When AlSb (F-43m) is measured, the zone-centre TO phonon is 318 cm⁻¹ (zincblende, 298 K). At the LAK level, cubic AlSb shows an ωTO(Γ) of 317 cm⁻¹. According to PBE0, YAP (YAlO3) has a G_iso of 126 GPa, a Young's modulus (isotropic average) of 314 GPa, a ν_iso of 0.251, a single-crystal elastic constant C11 of 321 GPa, a single-crystal elastic constant C12 of 140 GPa and a single-crystal elastic constant C13 of 131 GPa. At the DFT-HSE06 level, GdAlO3 perovskite (Pnma) shows an electronic contribution to the dielectric constant of 3.91. As measured, Cs2CrO4 (Pnma) has a = 8.363, b = 6.226, c = 11.135 Å (diffraction, on the paper's own axes). At the optB86b-vdW level, Cs2CrO4 (Pnma) shows a unit-cell edge length a of 8.404 angstrom, a b-axis lattice constant of 6.253 angstrom and a lattice constant c of 11.122 angstrom. According to DFT-HSE06, (NH4)6Sb4(SO4)3F12 (P3) has an electronic contribution to the dielectric constant of 2.35. Measurements on Co2TiSn (Fm-3m) find a = 6.07 Å (L2_1 full Heusler). At the vdW-DF2 level, Heusler Co2TiSn shows a unit-cell edge length a of 6.225 angstrom. At the MS2 level, CeRh3 (Pm-3m) shows a net magnetic moment μ of 0.00 Bohr magnetons per atom. In experiments on Tm2CdS4 (Fd-3m), the band gap is 2.4 eV (spinel). At the DD-r2SCANH level, spinel Tm2CdS4 (on the r2SCAN structure) (remark: 4f levels left out) shows a calculated minimum direct energy gap of 2.69 eV. At the DFT-PBEsol level, PrLuSe3 (Cmcm) shows an E_form of -1.87 eV per atom. At the r2SCAN+D3 level, BaLa2ZnO5 (I4/mcm) (remark: of the electrons alone, at long wavelengths) shows a real part of the refractive index of 2.11 and an optical birefringence of 0.0296. When USi3 (Pm-3m) is measured, the formation enthalpy is -31.6 kcal/mol, or -0.343 eV/atom (298 K). At the HSEsol level, USi3 (Pm-3m) shows an E_form of -0.44 eV per atom. According to r2SCANh, OsO4 (C2/c) has a unit-cell edge length a of 9.423 angstrom, a b-axis lattice constant of 4.478 angstrom, a lattice constant c of 8.572 angstrom and a unit-cell angle β of 116.51 deg. Measurements on Os (P63/mmc) find a C33 of 819.9 GPa (single crystal, 300 K), a C44 of 259.2 GPa (single crystal, 300 K) and a C66 of 268 GPa (single crystal). At the r2SCAN0 level, Os (P63/mmc) shows a single-crystal elastic constant C33 of 996 GPa, a single-crystal elastic constant C44 of 318 GPa and a single-crystal elastic constant C66 of 319 GPa. In the lab, NH6AsO4 (I-42d) shows a volume of 9.53 Å³/atom (diffraction). According to BLYP, KDP-type NH6AsO4 has a cell volume per atom of 10.4 Å³/atom. According to r2SCANh, B2 YIr (Pm-3m) has a μ_spin(Ir) of 0.35 μB. According to DFT-PBEsol, KIO4 (I41/a) has a calculated bandgap of 2.38 eV. At the PBE0 level, K2Si2O5 (Cc) shows a unit-cell edge length a of 16.677 angstrom, a b-axis lattice constant of 11.305 angstrom, a lattice constant c of 10.035 angstrom and a unit-cell angle β of 116.66 deg. In the lab, TlInP2Se6 (P-1) shows a volume of 26.06 Å³/atom (175 K, diffraction). At the revPBE level, TlInP2Se6 (P-1) (remark: it relaxed far from the starting structure) shows a cell volume per atom of 38.0 Å³/atom. Experiment gives TiH2 (Fm-3m) a formation enthalpy of -144 kJ/mol (cubic, 298 K). At the SCAN level, δ-TiH2 shows an E_form of -0.56 eV per atom. According to HSEsol, LiGaSe2 (Pna21) has an E_form of -1.04 eV per atom. Measurements on KCu3S2 (C2/m) find a band gap of 1.46 eV (powder, UV-vis absorption). At the DD-RSH-CAM with spin-orbit coupling level, KCu3S2 (C2/m) (on the r2SCAN structure) shows a calculated bandgap of 2.02 eV. In experiments on CsAuBr3 (I4/mmm), a = 7.759, c = 11.308 Å (tetragonal distorted perovskite, powder X-ray diffraction). At the BLYP level, tetragonal CsAuBr3 perovskite (I4/mmm) shows a unit-cell edge length a of 8.262 angstrom and a lattice constant c of 12.267 angstrom. At the HSEsol level, Cu2CdSiS4 (Pmn21) shows an E_form of -0.68 eV per atom. When SmScO3 (Pnma) is measured, the volume is 12.70 Å³/atom (diffraction). At the r2SCAN+D4 level, SmScO3 (Pnma) shows a cell volume per atom of 12.6 Å³/atom.